Pt$_{3}$NiCo$_{2}$ (P3m1, trigonal) / DFT (PBEsol) / average volume per atom: 13.1 Å3/atom
HgAg$_{2}$GeSe$_{4}$ (Pmn2$_{1}$, orthorhombic), (001) plane strained biaxially by +2% / DFT (r2SCAN) / a-axis lattice constant: 8.408 Å / lattice parameter b: 7.520 Å / cell length c: 6.878 Å / density ρ: 6.147 g/cm³ / ⟨d$_{NN}$⟩: 2.489 Å / shortest center-to-vertex distance in the Hg coordination polyhedron: 2.666 Å
Sn3Ge3Se5Te (P4mm), +1.6% biaxial strain in the (001) plane, other dimensions held / hybrid DFT (HSE06) / calculated bandgap: 0.55 eV
Ga$_{3}$InTe$_{2}$Se$_{2}$ (Cm, monoclinic), uniaxial strain ε = -1% along [010] / r2SCAN+D3(BJ) / strain energy: 0.690 meV per atom / uniaxial tensile stress (negative in compression): -0.740 GPa
CrPd8 (I4/mmm), spins ferromagnetic / rVV10 / net spin moment: 0.25 μB per atom
C$_{4}$H$_{5}$BrClN$_{3}$ (P$\bar{1}$, triclinic) / HSE06+D3 / m$_{e}$*: 3.49 m₀
Ga$_{2}$In$_{3}$Na$_{3}$N$_{6}$ (P$\bar{6}$, hexagonal) / revTPSS / density of states N(E) averaged over approximately E$_{F}$ ± 0.4 eV: 0.469 states/eV per atom
InNi$_{3}$ (P6$_{3}$/mmc, hexagonal) / r2SCAN+rVV10 / E$_{form}$: -0.07 eV per atom [measured: formation enthalpy -46.93 kJ/mol (298.15 K, experimental value quoted from Schmid)]
Pb$_{5}$CdS$_{2}$Se$_{4}$ (P1, triclinic) / DFT (r2SCAN) (remark: doubtful) / harmonic mean of the directional hole effective masses: 0.190 m₀
Mo$_{2}$Ti$_{2}$CN (Imm2, orthorhombic) / PET-MAD-S 1.6 (machine-learned potential) / average volume per atom: 12.4 Å3/atom
NbTi$_{2}$MoN$_{4}$ (R3m, rhombohedral) / TPSS / calculated bandgap: 0.00 eV
titanium dioxide (P6$_{2}$22, hexagonal), relaxed from P3221 / DFT (PBEsol) / E$_{form}$: -2.98 eV per atom [measured: TiO2 (phase not stated): formation enthalpy -938.7 kJ/mol (298 K)]